Computed values

- yttrium oxysulphide (P6₃/mmc, no. 194): DFT (PBEsol) (remark: without LO-TO splitting) highest-frequency Γ mode without LO–TO splitting 553 cm⁻¹
- NbNi₂ (Cmcm, no. 63): hybrid DFT (HSE06) (remark: doubtful; without LO-TO splitting) highest-frequency Γ mode without LO–TO splitting 255 cm⁻¹
- Ga7P3As2Sb2 (R3m): PET-OMat-S (machine-learned potential) (remark: without LO-TO splitting) highest-frequency Γ mode without LO–TO splitting 347 cm⁻¹
- NaLi₂P (Fm3̄m, no. 225): vdW-DF-cx (remark: without LO-TO splitting) highest-frequency Γ mode without LO–TO splitting 363 cm⁻¹
- Zr₃N₂ (R3̄m, no. 166): DFT (PBEsol) (remark: without LO-TO splitting) highest-frequency Γ mode without LO–TO splitting 491 cm⁻¹
- HgBeC₄N₄S₄ (I4̄, no. 82): DFT (r2SCAN) (remark: without LO-TO splitting) highest-frequency Γ mode without LO–TO splitting 2239 cm⁻¹
- ScGeSe₃ (Cmc2₁, no. 36): rVV10 (remark: without LO-TO splitting) highest-frequency Γ mode without LO–TO splitting 257 cm⁻¹
- B11 TiAu (P4/nmm): HISS (remark: without LO-TO splitting) highest-frequency Γ mode without LO–TO splitting 320 cm⁻¹
- NaAg₄I₅ (I4/mmm, no. 139): DFT (PBEsol) (remark: without LO-TO splitting) highest-frequency Γ mode without LO–TO splitting 177 cm⁻¹
- Fr₂Tl₂I₃Br (Pm, no. 6), +2% uniaxial deformation along [001], cell otherwise fixed: DFT (r2SCAN) (remark: without LO-TO splitting) highest-frequency Γ mode without LO–TO splitting 71 cm⁻¹
- Mg₃Cd₂Se₅ (I4̄m2, no. 119): DFT (r2SCAN) (remark: without LO-TO splitting) highest-frequency Γ mode without LO–TO splitting 322 cm⁻¹
- Hf₃NbNi₂ (Fmm2, no. 42): hybrid DFT (HSE06) (remark: without LO-TO splitting) highest-frequency Γ mode without LO–TO splitting 256 cm⁻¹
- CsSnGaF₆ (P1, no. 1), -3.6% uniaxial deformation along [001], cell otherwise fixed: CAM-B3LYP (remark: doubtful: this method may have relaxed the cell to another structure than the given one; without LO-TO splitting) highest-frequency Γ mode without LO–TO splitting 578 cm⁻¹
- Ag₃VTe₄ (P4̄3m, no. 215), -2% (110) biaxial strain: PET-OMat-S (machine-learned potential) (remark: without LO-TO splitting) highest-frequency Γ mode without LO–TO splitting 256 cm⁻¹
- B2 cobalt monosilicide: DFT (PBEsol) (remark: without LO-TO splitting) highest-frequency Γ mode without LO–TO splitting 279 cm⁻¹ [measured: CoSi (P213): highest zone-centre phonon = 420 cm⁻¹ (single crystal, infrared reflectivity)]
- Cu₃Ga₃SiSe₈ (P4̄, no. 81): hybrid DFT (HSE06) (remark: without LO-TO splitting) highest-frequency Γ mode without LO–TO splitting 433 cm⁻¹
- Hf₂SiO (P6₃/mmc, no. 194): DFT (PBEsol) (remark: without LO-TO splitting) highest-frequency Γ mode without LO–TO splitting 463 cm⁻¹
- Cs₂SiClBr₅ (I4mm, no. 107): DFT (r2SCAN) (remark: without LO-TO splitting) highest-frequency Γ mode without LO–TO splitting 380 cm⁻¹
- Ta₂Mo₃VC₃ (P3m1, no. 156): DFT (PBEsol) (remark: without LO-TO splitting) highest-frequency Γ mode without LO–TO splitting 674 cm⁻¹
- AlInAsSb (R3m, no. 160): DFT (r2SCAN) (remark: without LO-TO splitting) highest-frequency Γ mode without LO–TO splitting 350 cm⁻¹
- Na₂CdSnTe₄ (I4̄, no. 82): DFT (r2SCAN) (remark: without LO-TO splitting) highest-frequency Γ mode without LO–TO splitting 185 cm⁻¹
- SrAuCuGe₂ (I4̄m2, no. 119): HSE12 (remark: without LO-TO splitting) highest-frequency Γ mode without LO–TO splitting 225 cm⁻¹
- ZnTeO₄ (P2/c, no. 13): hybrid DFT (HSE06) (remark: without LO-TO splitting) highest-frequency Γ mode without LO–TO splitting 813 cm⁻¹
- 27R-silicon carbide, +1.6% (0001) biaxial strain: DFT (r2SCAN) (remark: without LO-TO splitting) highest-frequency Γ mode without LO–TO splitting 948 cm⁻¹ [measured: unstrained SiC (3-layer polytype, F-43m): highest zone-centre phonon = 795 cm⁻¹ (Raman)]
- Pb2AlNbO6 (Fm-3m): DFT (r2SCAN) (remark: without LO-TO splitting) highest-frequency Γ mode without LO–TO splitting 815 cm⁻¹
- Cd₃Mn₃S₂Se₄ (P3̄m1, no. 164): DFT (r2SCAN) (remark: not the ground state; without LO-TO splitting) highest-frequency Γ mode without LO–TO splitting 264 cm⁻¹
- CsK₂P (Fm3̄m, no. 225): DFT (LDA) (remark: without LO-TO splitting) highest-frequency Γ mode without LO–TO splitting 135 cm⁻¹
- Zr₂TaNbGe₂ (P4̄m2, no. 115): hybrid DFT (HSE06) (remark: without LO-TO splitting) highest-frequency Γ mode without LO–TO splitting 278 cm⁻¹
- SrLaAuSTe2 (Cmcm), -0.8% biaxial strain in the (001) plane: DFT (PBEsol) (remark: without LO-TO splitting) highest-frequency Γ mode without LO–TO splitting 235 cm⁻¹
- Heusler TiRu2Sn (Fm-3m): hybrid DFT (HSE06) (remark: without LO-TO splitting) highest-frequency Γ mode without LO–TO splitting 241 cm⁻¹
- W₃MoS₅Se₃ (P3m1, no. 156), [112̄0] axis strained uniaxially by +0.8%: r2SCAN+D3(BJ) (remark: without LO-TO splitting) highest-frequency Γ mode without LO–TO splitting 465 cm⁻¹
- TlPbGaF₆ (P3, no. 143): DFT (r2SCAN) (remark: without LO-TO splitting) highest-frequency Γ mode without LO–TO splitting 524 cm⁻¹